Computed values

| compound | symmetry | functional | result | measured |
|---|---|---|---|---|
| LiLuFeH6 | F-43m | HSE06 | calculated direct gap Eg^dir 4.09 eV | - |
| ordered Mg0.5Hg0.5O | R-3m | HSE06 | calculated direct gap Eg^dir 3.76 eV; calculated band gap including spin-orbit coupling 3.18 eV; theoretical density 7.95 g/cc; energy relative to the most stable decomposition products 16 meV per atom | - |
| AlTi2AsO8 | C222 | HSE06 | calculated direct gap Eg^dir 4.03 eV; calculated band gap including spin-orbit coupling 4.02 eV; theoretical density 4.24 g/cc; energy relative to the most stable decomposition products 64 meV per atom | - |
| Pb2AlTaO6 | Fm-3m | HSE06 | calculated direct gap Eg^dir 3.76 eV; theoretical density 9.91 g/cc; energy relative to the most stable decomposition products 67 meV per atom | - |
| CaCdSi | F-43m | HSE06 | calculated direct gap Eg^dir 1.50 eV | - |
| BN | Amm2 | HSE06 | calculated direct gap Eg^dir 1.91 eV; theoretical density 2.60 g/cc; energy relative to the most stable decomposition products 165 meV per atom | BN (hexagonal (layered), P63/mmc): smallest direct gap 6.42 eV (film, 300 K, photocurrent excitation spectroscopy); BN (phase not stated): density 2.3 g/cm³ (pyrolytic) |
| Ti3Nb2Fe4CuAs5 | I-4m2 | HSE06 | calculated direct gap Eg^dir 0.93 eV | - |
| In6MoO12 | R3 | HSE06 | calculated direct gap Eg^dir 3.34 eV | - |
| BaThO3 | R3c | HSE06 | calculated direct gap Eg^dir 5.30 eV; theoretical density 7.58 g/cc; energy relative to the most stable decomposition products 19 meV per atom | BaThO3 (perovskite type): density 7.68 g/cm³ (X-ray cell volume) |
| HfNb3O6 | R-3 | HSE06 | calculated direct gap Eg^dir 2.23 eV | - |
| HfTe2O8 | P2_1 | HSE06 | calculated direct gap Eg^dir 3.05 eV | - |
| CaRuO4 | Pbcn | HSE06 | calculated direct gap Eg^dir 2.16 eV; calculated band gap including spin-orbit coupling 2.11 eV | - |
| NaP4N7 | C2/c | HSE06 | calculated direct gap Eg^dir 5.73 eV | - |
| calcium metatantalate (CaTa2O6) | P-3 | PBE0 | calculated direct gap Eg^dir 6.71 eV; calculated band gap including spin-orbit coupling 6.68 eV; theoretical density 6.86 g/cc; energy relative to the most stable decomposition products 31 meV per atom | CaTa2O6 (phase not stated): band gap 4.0 eV |
| Sr2CeS4 | Pbam | HSE06 | calculated direct gap Eg^dir 2.39 eV | - |
| chalcopyrite-type CuPN2 | - | HSE06 | calculated direct gap Eg^dir 3.66 eV | - |